{"compound": "monoclinic Co2Ru4Ni6Cu3", "space_group": "C2/m", "system": "-1.5% [010] uniaxial strain", "method": "DFT (PBEsol)", "computed band gap [eV]": 0.00}
{"compound": "Ba3In4O9", "space_group": "R32", "method": "WC", "computed band gap [eV]": 1.54}
{"compound": "Ga2InPAs2", "space_group": "P3m1", "system": "+3% biaxial strain in the (0001) plane", "method": "hybrid DFT (HSE06)", "computed band gap [eV]": 0.78}
{"compound": "trigonal Mo3S5Se", "space_group": "P3m1", "method": "GFN1-xTB (tight binding)", "remark": "doubtful: it relaxed to a cell whose proportions differ from the given one's by over 8%", "computed band gap [eV]": 0.58}
{"compound": "orthorhombic C4H10NO5Re", "space_group": "Pca21", "system": "P = 1 GPa", "method": "HSE06+D3", "computed band gap [eV]": 5.24}
{"compound": "monoclinic WAlO4", "space_group": "C2/m", "method": "DFT (PBEsol)", "computed band gap [eV]": 1.07}
{"compound": "orthorhombic Nb3Mo13", "space_group": "Amm2", "method": "HISS", "computed band gap [eV]": 0.00}
{"compound": "orthorhombic Ir2PtNi", "space_group": "Pmm2", "method": "vdW-DF2", "computed band gap [eV]": 0.00}
{"compound": "ScAlPAs", "space_group": "Cm", "method": "SCAN+rVV10", "computed band gap [eV]": 0.40}
{"compound": "MgCo2Si", "space_group": "Fm-3m", "method": "DFT (PBEsol)", "computed band gap [eV]": 0.00}
{"compound": "monoclinic AgNbO3", "space_group": "C2/m", "experiment": "AgNbO3 (Pbcm): band gap = 2.8 eV (polycrystal, UV-vis absorption)", "method": "hybrid DFT (HSE06)", "computed band gap [eV]": 3.41}
{"compound": "α-Mg2V2O7", "space_group": "P21/c", "system": "-2% uniaxial strain along [010]", "method": "hybrid DFT (HSE06)", "computed band gap [eV]": 4.92}
{"compound": "MnCo4Ge6", "space_group": "I-42m", "method": "DFT (r2SCAN)", "computed band gap [eV]": 0.00}
{"compound": "Nb2V3Mo2", "space_group": "R-3m", "method": "hybrid DFT (HSE06)", "computed band gap [eV]": 0.00}
{"compound": "In3PAs2", "space_group": "Pm", "system": "Pm order with 44% unlike pairs", "experiment": "In3PAs2 (alloy, F-43m): band gap = 0.7 eV (0 K, transmission edge and photoluminescence)", "method": "QSGW", "remark": "doubtful: the k-mesh, or the interpolation on it, may be too coarse", "computed band gap [eV]": 0.73}
{"compound": "rhombohedral InGa3P2As2", "space_group": "R3m", "system": "P = 8 GPa", "method": "hybrid DFT (HSE06)", "remark": "doubtful: the cell isn't fully relaxed", "computed band gap [eV]": 1.38}
{"compound": "orthorhombic Ta2W6NbMo", "space_group": "Amm2", "method": "HSEsol", "computed band gap [eV]": 0.00}
{"compound": "rhombohedral MgLa2TiO6", "space_group": "R-3", "system": "lattice parameters set to MgLa2SnO6 values", "method": "AM05+SOC", "computed band gap [eV]": 3.11}
{"compound": "Co3P", "space_group": "I-4", "method": "PBEsol+DMFT", "computed band gap [eV]": 0.00}
{"compound": "GdSiO", "space_group": "C2/m", "method": "hybrid DFT (HSE06)", "computed band gap [eV]": 1.09}
{"compound": "triclinic TiVMn2S8", "space_group": "P1", "method": "hybrid DFT (HSE06)", "remark": "doubtful: the gap is so narrow that the bands may be crossed or inverted", "computed band gap [eV]": 0.11}
{"compound": "tetragonal Zn2InBi2", "space_group": "I4/mmm", "method": "hybrid DFT (HSE06)", "computed band gap [eV]": 0.00}
{"compound": "monoclinic Ga2AlTe4", "space_group": "C2", "method": "DFT (PBEsol)", "computed band gap [eV]": 0.00}
{"compound": "orthorhombic HfPd6Al", "space_group": "Amm2", "method": "OFR2", "computed band gap [eV]": 0.00}
{"compound": "monoclinic BiS", "space_group": "C2/m", "method": "DFT (LDA)", "computed band gap [eV]": 0.00}
{"compound": "rhombohedral CS14", "space_group": "R-3m", "system": "+3% (0001) biaxial strain, out-of-plane dimension fixed", "method": "DFT (r2SCAN)", "computed band gap [eV]": 2.78}
{"compound": "orthorhombic FeCo3Ge", "space_group": "Cmcm", "system": "P = 6 GPa", "method": "PBEsol+DMFT", "computed band gap [eV]": 0.00}
{"compound": "C2H10N2O5", "space_group": "P21212", "system": "+0.8% biaxial strain in the (100) plane", "method": "RS-DDH", "computed band gap [eV]": 7.53}
{"compound": "orthorhombic PbHgTe2", "space_group": "Amm2", "system": "P = 4 GPa", "method": "hybrid DFT (HSE06)", "computed band gap [eV]": 0.00}
{"compound": "orthorhombic ordered Mg0.75Cd0.25F2", "space_group": "Cmmm", "system": "biaxially strained by -1.5% in the (100) plane", "method": "DFT (PBEsol)", "computed band gap [eV]": 4.87}
{"compound": "rhombohedral Hf2Nb2WC5", "space_group": "R3m", "system": "biaxially strained by +1.6% in the (0001) plane", "method": "vdW-DF-cx", "computed band gap [eV]": 0.00}
{"compound": "tetragonal Cs3H2F", "space_group": "I4/mmm", "method": "hybrid DFT (HSE06)", "computed band gap [eV]": 3.64}